Calculated properties

Q: What does r2SCAN+SOC give for Au5Ga2Ge2 (space group C2/m) (remark: doubtful: it includes the strain energy of another functional's geometry)?
A: The formation energy is -0.03 eV per atom.

Q: What does HSE06 hybrid DFT give for Ni substituting for Si in Lu2SiO5 (space group P21/c) (1 in 4)?
A: The lattice constant a is 9.115 Å, the lattice constant b is 6.680 Å, the lattice constant c is 6.626 Å, the mean distance from the doped site to its 4 nearest neighbours is 1.757 Å and the change in volume per atom is 1.013 %.

Task: estimate the WC result for the point defect La_Al[0] (site 1 of 3) in La₂AgCu₃Al₄ (space group P4̄m2, No. 115) (30-atom host supercell).
Answer: density of states within about 0.4 eV of the Fermi level 0.628 states/eV per atom

Task: estimate the HSE06 hybrid DFT result for a 2D form of Sb₂SeTe₂ (space group C2/m, No. 12) (2 ML).
Answer: calculated band gap 0.49 eV
Experiment gives bulk Sb2SeTe2 (R-3m) a band gap of 0.34 eV (296 K, optical transmission).

Task: estimate the r2SCAN meta-GGA result for the (1 0 0) surface plane of KTlCu₂Cl₄ (space group I222, No. 23) (11.0 Å thick layer).
Answer: surface energy 0.18 J/m²

Task: estimate the AM05 result for the (0 0 1) surface plane of KAuS₃ (space group C2/c, No. 15) (3.4 Å thick layer).
Answer: ionization potential 4.67 eV

Task: estimate the r2SCAN+rVV10 result for a neutral Y vacancy (5-fold site) in Y2FeC2 (space group C2/m) (30-atom cell).
Answer: density of states within about 0.4 eV of the Fermi level 0.430 states/eV per atom, spin polarisation near the Fermi level -2.51 %, net spin moment of the cell 9.285 μB and largest spin moment on one atom 2.195 μB

Task: estimate the HSE06 hybrid DFT result for the (1 0 0) surface plane of Y₃Fe₂B₂N₃ (space group I4/mmm, No. 139) (3.4 Å thick layer).
Answer: density of states within about 0.2 eV of the Fermi level 0.273 states/eV per atom and largest spin moment on one atom 2.885 μB